Calculated properties

Pd6CuAg2Zn3 [P-1, no. 2] by SG4 => average DOS within approximately ±0.4 eV of the Fermi level 0.456 states/eV per atom, mixing energy relative to Pd2CuZn and Pd2AgZn in the C2/m structure 5.529 meV atom⁻¹
MgInZr8Cu2 [I4/mmm, no. 139] by HISS => average DOS within approximately ±0.4 eV of the Fermi level 0.562 states/eV per atom, Γ-point frequency of the computational cell's topmost phonon branch 269.5 1/cm
CoS [P4/nmm] by GAM => average DOS within approximately ±0.4 eV of the Fermi level 0.764 states/eV per atom, spin polarization near EF 29.69 %, max. atomic spin moment ms 0.547 μ_B
TiMoCN [P31m, no. 157], fixed HfMoCN cell by AM05 => average DOS within approximately ±0.4 eV of the Fermi level 0.487 states/eV per atom
Au4SnSb [P4mm, no. 99] by LDA => average DOS within approximately ±0.4 eV of the Fermi level 0.334 states/eV per atom
BaLaS2 [C2/m, no. 12] by r²SCAN => average DOS within approximately ±0.4 eV of the Fermi level 0.422 states/eV per atom, Γ-point frequency of the computational cell's topmost phonon branch 243.7 1/cm
Ti4Ta4SiGe3 [Amm2, no. 38] by optB88-vdW => average DOS within approximately ±0.4 eV of the Fermi level 0.628 states/eV per atom
Ir2ZnZr [I4/mmm, no. 139] by r²SCAN+SOC => average DOS within approximately ±0.4 eV of the Fermi level 0.204 states/eV per atom
TaRh [P4/mmm] by r²SCAN+SOC => average DOS within approximately ±0.4 eV of the Fermi level 0.747 states/eV per atom
MnCo2Ga3 [P4/mmm, no. 123] by HSE (remark: doubtful: the cell isn't fully relaxed) => average DOS within approximately ±0.4 eV of the Fermi level 0.341 states/eV per atom, spin polarization near EF -41.29 %, max. atomic spin moment ms 4.149 μ_B
LaPd3Au2 [P6/mmm, no. 191] by LDA => average DOS within approximately ±0.4 eV of the Fermi level 0.471 states/eV per atom
Co4HfGa3 [Im-3m, no. 229] by HSE => average DOS within approximately ±0.4 eV of the Fermi level 0.370 states/eV per atom, spin polarization near EF -26.04 %, max. atomic spin moment ms 1.508 μ_B
Ba2Zn [C2/m, no. 12] by HSE => average DOS within approximately ±0.4 eV of the Fermi level 0.858 states/eV per atom
Ti2NbAl9 [P-3m1, no. 164] by HSEsol => average DOS within approximately ±0.4 eV of the Fermi level 0.434 states/eV per atom
PbSi7C2Ge6 [Imm2, no. 44], under uniaxial strain of +1.6% in the [001] direction, other dimensions fixed by r²SCAN => average DOS within approximately ±0.4 eV of the Fermi level 0.192 states/eV per atom, total energy per atom referenced to zero strain 1.885 meV atom⁻¹, uniaxial normal stress (compression negative) 2.000 GPa
La5Cu [P4/mmm, no. 123] by r²SCAN => average DOS within approximately ±0.4 eV of the Fermi level 1.405 states/eV per atom, Γ-point frequency of the computational cell's topmost phonon branch 107.1 1/cm
CdSiAsN [I2_12_12_1, no. 24] by MS-B86bl => average DOS within approximately ±0.4 eV of the Fermi level 0.068 states/eV per atom
CrNb2CN2 [Immm, no. 71], biaxially strained by -3% in the (010) plane by HSE => average DOS within approximately ±0.4 eV of the Fermi level 0.286 states/eV per atom, max. atomic spin moment ms 2.460 μ_B, total energy per atom referenced to zero strain 45.71 meV atom⁻¹, mean in-plane stress (negative in compression) -26.04 GPa
Zn2Hf2BiSb [Imma] by r²SCAN => average DOS within approximately ±0.4 eV of the Fermi level 0.377 states/eV per atom, Γ-point frequency of the computational cell's topmost phonon branch 182.2 1/cm, mixing energy relative to ZnHfBi and ZnHfSb in the P4/nmm structure 5.880 meV atom⁻¹
Zr2O [Pnnm, no. 58] by N12 => average DOS within approximately ±0.4 eV of the Fermi level 0.510 states/eV per atom
CaZn [Pm-3m] by LDA+U => average DOS within approximately ±0.4 eV of the Fermi level 0.646 states/eV per atom
PdCu [R-3m, no. 166] by MS-B86bl => average DOS within approximately ±0.4 eV of the Fermi level 1.119 states/eV per atom
NbV3Ni4 [I4mm, no. 107] by LDA => average DOS within approximately ±0.4 eV of the Fermi level 0.952 states/eV per atom
Co2B [I4/mcm, no. 140] by WC => average DOS within approximately ±0.4 eV of the Fermi level 1.044 states/eV per atom, spin polarization near EF -49.44 %, max. atomic spin moment ms 1.011 μ_B [measured: ordered moment 0.76 μB (tetragonal I4/mcm, for Co, magnetization)]